DFT results

MACE-MPA-0 (machine-learned potential) predicts that LuAgOSe [P4/nmm] has a minimum optical phonon frequency ω_min at the Γ point (imaginary modes negative) of -31.38 cm⁻¹.
rVV10 predicts that Sb2OSSe [C2/m] has a CBM effective mass of 0.27 mₑ.
HSE06 gives Au2NiGa [P4/mmm] an elastic stiffness constant C13 of 143.6 GPa, an elastic stiffness constant C33 of 169.9 GPa, an elastic stiffness constant C44 of 57.76 GPa, a VRH Poisson's ratio of 0.398, an isotropic aggregate VP of 3.696 km/s and a polycrystalline shear wave velocity of 1.524 km/s.
MACE-MPA-0 (machine-learned potential) predicts that tetragonal BaPbO3 [I4/mcm] ((100) biaxial strain, ε = -2%) has a volume of 16.0 Å³/atom. Experimentally, unstrained BaPbO3 (C2/m) has a volume of 15.47 Å³/atom (diffraction).
PET-OMat-S+D3(BJ) (machine-learned potential) predicts that AgHg2AlTe4 [I-42m] (remark: without LO-TO splitting) has a top zone-centre optical mode of 303 cm⁻¹.
r2SCAN gives Ca2Pd3Si [R-3m] a formation energy from the elements of -0.83 eV/atom.
HSE06 gives Y5InN6 [P2/m] (+1.6% biaxial strain in the (010) plane) a volume of 14.5 Å³/atom.
MS-B86bl predicts that YZrInAl [P4mm] has a formation energy from the elements of -0.37 eV/atom.
r2SCAN+SOC predicts that alpha′-Ag3In [Pm-3m] has an average DOS within approximately ±0.2 eV of the Fermi level of 0.289 states/eV per atom and a mean magnitude of the group velocity on the Fermi surface of 12.59 10⁵ m/s.
r2SCAN gives KAg2PSe4 [I-42m] a CBM effective mass of 0.19 mₑ.
HSE06 gives ScGe2BiSe5 [P3m1] (remark: doubtful: it includes the strain energy of another functional's geometry) a formation energy from the elements of -0.66 eV/atom.
HSE06 predicts that MgMnPt2 [Pmmm] (P = 4.5 GPa) has an average DOS within approximately ±0.4 eV of the Fermi level of 0.210 states/eV per atom and a maximum atom-resolved spin moment of 4.394 μ_B.
PET-OMat-S (machine-learned potential) predicts that ScAgTe2 [P-421m] has a formation energy from the elements of -0.79 eV/atom.
PBEsol predicts that ordered Ba0.5Sr0.5ZrO3 [Imm2] (remark: doubtful) has a harmonic mean of the directional hole effective masses of 2.438 mₑ.
PBEsol predicts that ZrNi2Si2 [I4/mmm] has a volume of 13.4 Å³/atom. As measured, ZrNi2Si2 (I4/mmm) has a volume of 13.61 Å³/atom (diffraction).
rVV10 gives ZrPtSe2Te2 [C2/m] an average DOS within approximately ±0.4 eV of the Fermi level of 0.280 states/eV per atom and an ω_max(Γ) of the simulation cell of 219.0 cm⁻¹.
SevenNet-0 (machine-learned potential) predicts that ordered Cs0.5Li0.5S [Imm2] has an incompressibility of 11 GPa.
PBEsol predicts that BeZnTe2 [P-4m2] (remark: without LO-TO splitting) has a top zone-centre optical mode of 477 cm⁻¹.
PBEsol gives AlB2-type HfB2 [P6/mmm] an average DOS within approximately ±0.4 eV of the Fermi level of 0.101 states/eV per atom, an orientationally averaged unscreened plasma frequency of 4.729 eV, a free-carrier plasma energy in the ab plane of 4.797 eV, a bare c-axis plasma frequency ωp,c of 4.588 eV, an orientation-averaged ρλ product of 21.62 10⁻¹⁶ Ω m² and a product of resistivity and electron mean free path in the ab plane of 20.94 10⁻¹⁶ Ω m².
PET-MAD-S 1.6 (machine-learned potential) predicts that CaMg5Sb4 [P-3m1] has a minimum optical phonon frequency ω_min at the Γ point (imaginary modes negative) of 44.12 cm⁻¹, a Tr(κL)/3 at 300 K of 1.251 W/mK, a basal-plane (⊥ c) lattice thermal conductivity at T = 300 K of 1.277 W/mK, a c-axis component of the lattice thermal conductivity tensor at 300 K of 1.198 W/mK and an average lattice thermal conductivity of the isotopically pure crystal at 300 K of 1.266 W/mK.
r2SCAN predicts that ordered MgSn0.5Ge0.5O3 [C2/m] has a ρ_calc of 5.585 g/cm3, a ⟨dNN⟩ of 1.978 Å, an a of 9.562 Å, a lattice constant b of 2.907 Å, a lattice parameter c of 7.204 Å and a lattice angle β of the conventional cell of 94.07 degrees.
SCAN+rVV10 predicts that La2AsTe [R3m] has an average DOS within approximately ±0.2 eV of the Fermi level of 0.634 states/eV per atom and a mean magnitude of the group velocity on the Fermi surface of 3.206 10⁵ m/s.
PBEsol predicts that Hf3NbC2N2 [Pmm2] (remark: without LO-TO splitting) has a top zone-centre optical mode of 655 cm⁻¹.
r2SCAN gives Ga3B4Sb7 [R3m] a ρ_calc of 5.832 g/cm3, a ⟨dNN⟩ of 2.371 Å, an a of 3.970 Å, a lattice parameter c of 69.14 Å and a Sb-site bond length averaged over the 4 nearest neighbours of 2.449 Å.
PET-OMat-S (machine-learned potential) gives PbGe13 [I-4m2] (remark: without LO-TO splitting) a top zone-centre optical mode of 271 cm⁻¹.
r2SCAN predicts that OsPdP [F-43m] (in the unit cell of OsPdAs) has a minimum optical phonon frequency ω_min at the Γ point (imaginary modes negative) of 173.6 cm⁻¹.
PET-OMat-S (machine-learned potential) predicts that Cd3PbSe4 [Pm-3m] has an incompressibility of 53 GPa.
PBEsol predicts that Ni2C [I4/mcm] (P = 8 GPa) (remark: without LO-TO splitting) has a top zone-centre optical mode of 426 cm⁻¹.
HSE06 gives Ge3Si11 [R3m] (remark: doubtful: it includes the strain energy of another functional's geometry) a formation energy from the elements of 0.01 eV/atom.
sX-LDA gives Pt3Se8 [R-3] a calculated band gap Eg of 0.00 eV.
r2SCAN predicts that LaY3Sb2Se2 [Pm] ((100) biaxial strain, ε = -1.5%) has a volume of 27.7 Å³/atom.
r2SCAN predicts that Ca2ScTaO6 [P4/mmm] has a volume of 12.9 Å³/atom.